Simulation summary

## GeSi₅(101̄1) slab (#155), H-passivated thin film, t = 11.1 Å
DFT-r2SCAN results
CBM depth below vacuum: 3.38 eV

## Ti₂PbCaO₆ (#38), Tiᵢ×, 40-atom supercell
HISS results
remark: doubtful
total spin moment per cell: 0.000 Bohr magnetons

## Zn₂PdTa(110) slab (#123), 6.1 Å thick film
r2SCAN+SOC results
calculated bandgap: 0.00 eV

## Re₃As₇ (#229), Sb_As (next to 1 As and 3 Re), 1 of 28 replaced
DFT-r2SCAN results
a-axis lattice constant: 8.826 Å
average bond length at the dopant site (4 nearest neighbors): 2.674 Å
relative change in volume per atom: 0.973 %

## ordered MgS₀.₂Se₀.₈ (#44)
GW (G0W0@r2SCAN) results
calculated bandgap: 4.40 eV

## MoTe₂ (#187), 2D sheet, 4 ML
HSE12 results
calculated bandgap: 1.60 eV
measured: MoTe2 (P63/mmc): optical gap 1.07 eV (film, 2 layers, room-temperature photoluminescence)

## GaCo₂Sc₃ (#123), Mn_Co, 1 of 8 replaced
DFT-PBEsol results
density of states within about 0.4 eV of the Fermi energy: 0.653 states/eV per atom
spin polarization near the Fermi level: 4.35 %
largest single-site spin moment (m_max): 0.509 Bohr magnetons

## Al₂Y₆C, (111) slab, ≈11-Å-thick layer with the outermost Al substituted by In, indices in the ordered crystal's lattice basis
DFT-r2SCAN results
work function: 3.63 eV

## VNb₃(110) slab (#225), 9.1 Å thick film
DFT-PBEsol results
work function: 4.64 eV

## Al2Te2Se (I41md)
mBEEF results
E_form: -0.67 eV/atom

## InNbO4 (P2/c), Ni substituting for In, 1 in 4
DFT-HSE06 results
total spin moment per cell: 3 Bohr magnetons
largest single-site spin moment (m_max): 2.160 Bohr magnetons

## Y2CBr2 (R-3m), sheet, 2 layers
HSEsol+SOC results
calculated bandgap: 1.51 eV